Compound  Space group  System  Method  Result  lab value
FeMnO5Y  Pbam  transition: Curie  HSE06 fit to orders, Monte Carlo  T_C (HSE06, energy mapping) 111 K  -
Ca2GaN4Sb  P21  -  DFT (r2SCAN)  calculated VBM–CBM gap 1.70 eV  -
AlCsS2  I4/mcm  -  DFT (r2SCAN)  heat of formation -1.41 eV/atom  -
α-Cu3V2O8  P-1  -  r²SCAN+U+rVV10  maximum on-site magnetic moment 0.72 μ_B; magnetic polarization J 0.00 T; energy of the lowest non-ferromagnetic order relative to the ferromagnetic state -5 meV per magnetic atom  -
Au4Sc3Zn2  I4/mmm  -  DFT (r2SCAN)  ρ_calc 10.88 g/cm³; ΔE vs. competing phases 39 meV/atom; cohesive energy of the solid 3.89 eV/atom; Fermi-level density of states 0.22 per eV per atom  -
Bi3ScO6  R-3  -  hybrid DFT (HSE06)  calculated minimum direct band gap 3.62 eV  -
CoMnSb  P63/mmc  NM calculation  DFT (r2SCAN)  atomic volume 13.4 A^3/atom  -
CaO6RuSrY  Pc  -  DFT (r2SCAN)  B_0 150 GPa  -
GaHf3N2  R3m  -  DFT (r2SCAN)  calculated VBM–CBM gap 0.00 eV  -
AlBNa2O4  I-4  -  AFQMC on the volume (with the RPA's size correction and r²SCAN's curve)  auxiliary-field QMC bulk modulus B 113 GPa; V_AFQMC 10.31 A^3/atom  -
strontium hydroxychloride  P63mc  (10-10) surface  DFT (r2SCAN)  E_vac − E_VBM 6.45 eV  -
BaSn3  I4/mmm  -  DFT (r2SCAN)  atomic volume 31.9 A^3/atom  BaSn3 (P63/mmc): volume = 30.93 Å³/atom (120 K, diffraction)
Ag2BGaSe4  P1  -  r²SCAN+rVV10  atomic volume 21.4 A^3/atom  -
GaMn2Ru  F-43m  -  DFT (r2SCAN)  B_0 149 GPa  -
lanthanum ferrite perovskite  Pnma  -  r²SCAN+U  atomic volume 12.2 A^3/atom  volume = 12.14 Å³/atom (275 K, diffraction)
sodium monouranate  Pccn  -  DFT (r2SCAN)  heat of formation -2.78 eV/atom  formation enthalpy = -1880 kJ/mol (at 298 K, by solution calorimetry)